We ran rVV10+U on La$_{2}$Ag$_{2}$ZnHgGa$_{4}$ (C222, #21) and found that its volume is 21.9 Å3/atom.
In the lab, SnS2 (P-3m1) shows a highest zone-centre phonon of 339 cm⁻¹ (single crystal, room-temperature far-infrared reflectivity). We ran rVV10 on SnS$_{2}$ (Ibam, #72) (remark: without LO-TO splitting) and found that its maximum zone-center phonon frequency (no LO-TO splitting) is 368 1/cm.
When WNi4 (I4/m) (+1.2% uniaxial strain along [110]) is calculated with hybrid DFT (HSE06), the density of states within about 0.2 eV of the Fermi energy is 0.508 states/eV per atom, the strain energy per atom is 1.144 meV/atom and the uniaxial tensile stress (negative in compression) is 2.771 GPa.
We ran HSE03 on CuBrCl (P2$_{1}$/m, #11) (remark: doubtful) and found that its total magnetic moment per atom is 0.33 μB/atom.